Compound & Symmetry & System & Method & Cell volume per atom [A^3/atom] & experiment \\
\hline
Cu₃S₂ & R32 & - & GGA-PBEsol & 14.6 & - \\
delta′-Ti2N & I41/amd & +1% biaxial strain in the (001) plane & HSE & 12.6 & unstrained Ti2N (I41/amd): volume = 12.58 Å³/atom (diffraction) \\
KRb3Br4F4 & Amm2 & - & r²SCAN & 26.1 & - \\
Pb2Sn2TeS2Se & Cm & - & r²SCAN & 28.6 & - \\
Al₂Ga₃N₃O₃ & Pmm2 & - & MACE-MPA-0 (machine-learned potential) & 12.3 & - \\
RbGaAsH & P3m1 & - & r²SCAN & 22.8 & - \\
SrNb₂Ir₂ & I4/mmm & - & HSE & 21.0 & - \\
Au₄MnCu & P2/m & - & GGA-PBEsol & 15.6 & - \\
Zr2InAl & P4/mmm & +0.5% biaxial strain in the (100) plane & HISS & 20.6 & - \\
Sr₂SeTe & P4/mmm & - & N12 & 33.4 & - \\
Zn₃S₂Te & Imm2 & - & MS1 & 22.5 & - \\
Al₂Ni₃As & R3̄m & - & GGA-PBEsol & 12.5 & - \\
CuO & P3m1 & - & PET-MAD-S 1.6 (machine-learned potential) & 11.2 & CuO (C2/c): volume = 9.85 Å³/atom (diffraction) \\
half-Heusler CuMgBi & F-43m & - & GGA-PBEsol & 21.2 & - \\
B3N2P & Imm2 & -1.5% biaxial strain in the (100) plane & SCAN+rVV10 & 7.5 & - \\
Rb₃LaCl₆ & R3̄ & - & SevenNet-0 (machine-learned potential) & 38.3 & - \\
Zn₃SnS₄ & P4/mmm & - & HISS & 18.3 & - \\
SrCaSn & Pnma & - & LDA & 32.4 & volume = 35.12 Å³/atom (diffraction) \\
CaYPt₂ & P4/mmm & +1.5% strain applied along the [001] axis & LDA & 20.1 & - \\
MoRh₂Al & P4/mmm & - & PET-MAD-S 1.6 (machine-learned potential) & 13.9 & - \\
VB & I41/amd & - & SCAN+rVV10 & 8.9 & VB (Cmcm): volume = 9.16 Å³/atom (295 K, diffraction) \\
La₆MnZnN₂ & I4/mmm & - & LDA & 22.2 & - \\
shirokshinite (KNaMg₂Si₄O₁₀F₂) & - & - & r²SCAN & 12.1 & volume = 12.02 Å³/atom (diffraction) \\
NaCuHgSnSe₄ & I4̄ & -2.4% biaxial strain parallel to (110) & GGA-PBEsol & 26.3 & - \\